Calculated properties

wurtzite AlSb in P63mc, -1.5% biaxial strain in the (10-10) plane | PBEsol | calculated smallest direct gap: 0.808 eV; vs experiment: unstrained AlSb (F-43m): smallest direct gap 2.3 eV (300 K)
AgCuI2 in R-3m | HSE06+D3(BJ) (remark: doubtful: the step to a band edge, which was taken from another method's bands, may not hold here) | calculated smallest direct gap: 1.349 eV
In5BN6 in P31m | HSE06 | calculated smallest direct gap: 1.125 eV
B3 AlP | LDA | calculated smallest direct gap: 3.199 eV; vs experiment: smallest direct gap 3.6 eV (298 K, at zone centre)
Sn5SSeTe3 in I4mm, biaxial ε∥ = +2%, (110) plane | PBE | calculated smallest direct gap: 0.203 eV
Pb5CdTe6 in C2/m, uniaxial [100] strain of -2% | HSE06@PBE | calculated smallest direct gap: 1.136 eV
InScN2 in P3m1, at 3 GPa | GW (G₀W₀@PBE) | calculated smallest direct gap: 2.216 eV
rock salt SrO, at a pressure of 4 GPa | TPSS | calculated smallest direct gap: 3.491 eV; vs experiment: SrO (Fm-3m): smallest direct gap 5.79 eV (at X, at an unstated temperature, by optical measurements, on a single crystal)
Tl3PBr6 in Fm-3m | PBEsol | calculated smallest direct gap: 0.607 eV
KBe2BO3F2 in R32, +1.6% uniaxial strain along [11-20], other dimensions held | HSE06@PBE | calculated smallest direct gap: 7.982 eV; vs experiment: unstrained KBe2BO3F2 (R32): optical gap 8.43 eV (UV absorption edge)
ordered W0.5Mo0.5Se2 in P-6m2 | HSE06 | calculated smallest direct gap: 1.710 eV; vs experiment: W0.5Mo0.5Se2 (alloy, P63/mmc): smallest direct gap 1.56 eV (optical absorption at room temperature)
Pb2ZrHfO6 in Cm | PBE | calculated smallest direct gap: 3.068 eV
ordered In0.5Ga0.5N in P3m1 | PBE0@PBE | calculated smallest direct gap: 1.722 eV; vs experiment: In0.5Ga0.5N (alloy, wurtzite, P63mc): band gap 1.75 eV (film, 295 K, optical absorption)
GaSc2N3 in I4/mmm | r2SCAN | calculated smallest direct gap: 0.904 eV
PbSnO3 in P4mm | PBE (remark: doubtful) | calculated smallest direct gap: 1.863 eV; vs experiment: PbSnO3 (Fd-3m): band gap 2.8 eV (powder, UV-vis diffuse reflectance)
WMo3SeTe7 in P3m1 | HSE06@PBE | calculated smallest direct gap: 1.140 eV